First-principles data

[DFT (PBEsol)] Ga2AlN3 [Cm]: electron effective mass = 0.22 m_0
[DFT (PBE)] ScTaB4 [Pmmm]: longest B bond length in the first coordination shell = 1.811 angstrom
[PBE+D3(BJ)] Zr2CS2 [I4/mmm]: ΔH_f = -0.92 eV per atom
[DFT (PBE)] GaScO3 [R3c]: a-axis lattice constant = 5.229 angstrom, unit cell dimension c = 13.96 angstrom, volumetric mass density = 4.902 g cm⁻³, mean nearest-neighbour distance = 1.980 angstrom, shortest O–X distance (X in the first shell) = 1.954 angstrom, longest O bond length in the first coordination shell = 2.186 angstrom
[vdW-DF] SiSCl2 [C2/m]: V/N = 25.3 A^3/atom
[DFT (PBEsol)] TaWAs2 [Pmm2], -0.5% uniaxial strain along [001]: density of states within about 0.2 eV of the Fermi energy = 0.406 states/eV per atom, mean Fermi velocity ⟨v_F⟩ = 4.477 10⁵ m/s, E_strain = 0.248 meV per atom, σ_uniaxial (tensile > 0) = -1.040 GPa
[rev-vdW-DF2] ordered Ge0.5Si0.5C [P-6m2]: min. optical phonon freq. at Γ (imag. as negative) = 46.16 1/cm
[PET-OMat-S+D3(BJ) (machine-learned potential)] LuCuNI [P3m1]: ΔH_f = -0.94 eV per atom
[r2SCAN+SOC] VW2Ge3Si3 [Cm]: calculated band gap = 0.00 eV
[DFT (PBE)] AuPb2Ge2 [Aea2]: density of states within about 0.2 eV of the Fermi energy = 0.450 states/eV per atom
[DFT (PBEsol)] MoSeTe, nanosheet: calculated min. direct gap = 1.281 eV
[DFT (r2SCAN)] TaNbV2O8 [P-1], spins ferromagnetic: maximum site-projected spin moment = 1.809 μ_B
[DFT (PBE)] NaLuBiI [P4/mmm] (remark: doubtful; without LO-TO splitting): highest-frequency Γ mode without LO–TO splitting = 166 1/cm
[WC] θ-Al2O3, +3% biaxial strain in the (001) plane: calculated min. direct gap = 4.280 eV; vs experimental value: unstrained Al2O3 (α, R-3c): band gap = 8.7 eV (single crystal)
[DFT (LDA)] Pt2Si [I4/mmm]: V/N = 15.0 A^3/atom; vs experimental value: volume = 15.49 Å³/atom (diffraction)
[MACE-MPA-0 (machine-learned potential)] Ag5CuGe2 [Pmm2]: min. optical phonon freq. at Γ (imag. as negative) = 41.55 1/cm
[vdW-DF-cx] Fe2Co6NiSi3 [I4/mmm], +2% uniaxial strain along [100]: density of states within about 0.4 eV of the Fermi energy = 0.927 states/eV per atom, spin polarization near the Fermi level = -44.79 %, maximum site-projected spin moment = 2.755 μ_B
[PBE+U] Gd3NCl6 [P-1]: net magnetization = 0.00 Bohr magnetons per atom
[DFT (LDA)] monoclinic ZrO2 [P21/c], -2.25% biaxial strain in the (010) plane, other dimensions held: calculated band gap = 3.84 eV; vs experimental value: unstrained ZrO2 (monoclinic, P21/c): band gap = 5.83 eV (direct)
[WC] Pd [Fm-3m]: K_0 = 213 GPa; vs experimental value: bulk modulus = 189 GPa (isothermal)
[DFT (PBE)] KH3F4 [R-3c], +3% uniaxial strain along [1-100]: a-axis lattice constant = 7.599 angstrom, unit cell dimension c = 12.64 angstrom, volumetric mass density = 1.897 g cm⁻³, mean nearest-neighbour distance = 1.268 angstrom, shortest K–X distance (X in the first shell) = 2.738 angstrom, longest K bond length in the first coordination shell = 2.788 angstrom; vs experimental value: unstrained KH3F4 (R-3c): a = 7.458, c = 11.818 Å (173 K)
[PBE+U] Rb2Co6O7 [Pnnm]: ΔH_f = -1.30 eV per atom
[DFT (PBE)] FeCo3B4 [Pm]: shortest B–X distance (X in the first shell) = 1.828 angstrom, longest B bond length in the first coordination shell = 1.833 angstrom
[DFT (PBE)] ZnSn2GeO4 [Cm], -1.2% biaxial strain in the (100) plane: a-axis lattice constant = 5.500 angstrom, lattice parameter b = 5.393 angstrom, unit cell dimension c = 9.314 angstrom, volumetric mass density = 5.459 g cm⁻³, mean nearest-neighbour distance = 2.051 angstrom, shortest Zn–X distance (X in the first shell) = 2.058 angstrom
[PET-MAD-S 1.6+D3(BJ) (machine-learned potential)] ordered Cd0.5Hg0.5S [P3m1], P3m1 order with 50% unlike pairs: ΔE relative to the P3m1 ordered structure (33% unlike pairs) = 0.598 meV per atom
[r2SCAN+rVV10] trigonal Ge2Sb2Te5 (remark: doubtful: the k-points may have missed a band edge, or a crossing of bands): calculated min. direct gap = 0.217 eV; vs experimental value: optical gap = 0.5 eV (hexagonal)
[GW (G0W0 from PBE)] ordered MoS0.5SeTe0.5 [P3m1], +1% biaxial strain in the (0001) plane (remark: doubtful): calculated min. direct gap = 0.658 eV
[PET-OMAD-S (machine-learned potential)] TiMoRu2 [P4/mmm]: ΔH_f = -0.27 eV per atom
[PBE+D3(BJ)] TiMoSSe3 [P3m1], -2% biaxial strain in the (0001) plane: strain perpendicular to the (0001) plane = 1.005 %
[HSE03] YGaAl2N4 [P3m1], on the lattice of InGaAl2N4: calculated band gap = 2.91 eV
[LAK] LaYAl2O6 [R32]: electron effective mass = 1.25 m_0
[DFT (PBEsol)] ordered CoGe0.25Si0.75 [R3]: V/N = 10.9 A^3/atom